First-principles data

compound	space group	system	experiment	method	remark	result
Fr2NbSeBr5	I4mm	-	-	DFT (PBEsol)	-	K<sub>0</sub> 11 GPa
Ti2GaB3	Imm2	-	-	DFT (r2SCAN)	-	average DOS within approximately ±0.4 eV of the Fermi level 0.177 states/eV per atom; max. Γ phonon freq. (computed cell) 831.6 cm-1
LuNiSiN	P4/nmm, No. 129	-	-	DFT-LDA	-	enthalpy of formation -1.31 eV atom⁻¹
ScBiO3	Cc	-	ScBiO3 (C2): volume 13.73 Å³/atom (diffraction)	hybrid DFT (HSE06)	-	atomic volume 13.8 Å³ per atom
ZnBr<sub>3</sub>	C2, No. 5	-	-	DFT-LDA	doubtful: it includes the strain energy of another functional's geometry	enthalpy of formation -0.94 eV atom⁻¹
InGaTeS<sub>2</sub>	Cmc2<sub>1</sub>, No. 36	-	-	r2SCAN+D3(BJ)+SOC	-	atomic volume 25.5 Å³ per atom
Cs<sub>2</sub>Rb<sub>2</sub>CdP<sub>2</sub>	R-3m, No. 166	-	-	DFT (r2SCAN)	-	atomic volume 43.3 Å³ per atom
BaHfAs<sub>2</sub>	R-3m, No. 166	-	-	hybrid DFT (HSE06)	doubtful: it includes the strain energy of another functional's geometry	enthalpy of formation -1.24 eV atom⁻¹
Ba<sub>2</sub>GeO<sub>4</sub>	I4/mmm, No. 139	under uniaxial strain of +2% in the [001] direction	-	HISS	-	calculated E<sub>g</sub> 5.22 eV
Hf<sub>2</sub>PtS<sub>5</sub>Se	P3m1, No. 156	under uniaxial strain of +2% in the [1-100] direction	-	HSE06+D3(BJ)	-	calculated E<sub>g</sub> 0.95 eV
Ni<sub>2</sub>AlSi<sub>2</sub>	P-3m1, No. 164	-	-	DFT (PBEsol)	-	average DOS within approximately ±0.2 eV of the Fermi level 0.282 states/eV per atom
CaCO<sub>3</sub>	Imm2, No. 44	-	CaCO3 (R-3c): formation enthalpy -1207.6 kJ/mol (298 K)	DFT-LDA	-	enthalpy of formation -2.57 eV atom⁻¹
WGe<sub>2</sub>	I4/mmm, No. 139	-	-	DFT-LDA	-	atomic volume 14.6 Å³ per atom
Nb<sub>5</sub>Cu	Cmmm, No. 65	-	-	DFT (r2SCAN)	-	D<sub>calc</sub> 8.589 g/cm3; mean nearest-neighbor separation 2.760 angstrom; unit-cell parameter a 4.531 angstrom; unit cell dimension b 13.36 angstrom; length of lattice vector c 3.373 angstrom; Nb-site bond distance averaged over the first neighbor shell 2.976 angstrom
NiZnTe	P4/nmm, No. 129	-	-	DFT (PBEsol)	-	lowest optical-branch frequency at the BZ center (negative for an imaginary mode) 12.70 cm-1
Cr<sub>2</sub>CoAl<sub>3</sub>	P4/mmm, No. 123	-	-	MACE-MPA-0 (machine-learned potential)	not the ground state	modulus of rigidity (Hill average) 66.10 GPa; polycrystalline Young's modulus (Hill) 167.6 GPa; elastic stiffness c11 169.6 GPa; elastic stiffness c12 75.63 GPa; elastic stiffness c13 110.5 GPa; elastic stiffness c33 155.8 GPa
Hf2Ti2CN3	Cmmm	-	-	MACE-MPA-0 (machine-learned potential)	-	atomic volume 10.9 Å³ per atom
MgCd<sub>2</sub>Sn<sub>2</sub>Se<sub>5</sub>	R3m, No. 160	-	-	DFT (r2SCAN)	-	calculated E<sub>g</sub> 0.00 eV
TlAlCl<sub>2</sub>F<sub>4</sub>	C2/m, No. 12	-	-	DFT (r2SCAN)	without LO-TO splitting	ω<sub>max</sub>(Γ) 652 cm-1
Rh<sub>2</sub>PdAl<sub>3</sub>	P4/mmm, No. 123	-	-	DFT (PBEsol)	doubtful	ρλ perpendicular to the c-axis 16.89 10⁻¹⁶ Ω m²
zincblende CdS	F-43m, No. 216	-	CdS (F-43m): highest zone-centre phonon 246 cm⁻¹ (film, 4.1 nm, 100 K, in situ resonant Raman)	rev-vdW-DF2	without LO-TO splitting	ω<sub>max</sub>(Γ) 227 cm-1
InGa<sub>2</sub>BAs<sub>3</sub>P	Cm, No. 8	-	-	hybrid DFT (HSE06)	-	m<sub>e</sub>* 0.12 m0
PtZn<sub>2</sub>	I4/mmm, No. 139	-	-	DFT (r2SCAN)	-	enthalpy of formation -0.36 eV atom⁻¹
Ag<sub>2</sub>CdGeS<sub>4</sub>	I-42m, No. 121	under uniaxial strain of -2% in the [100] direction	-	DFT (r2SCAN)	-	lowest optical-branch frequency at the BZ center (negative for an imaginary mode) 33.81 cm-1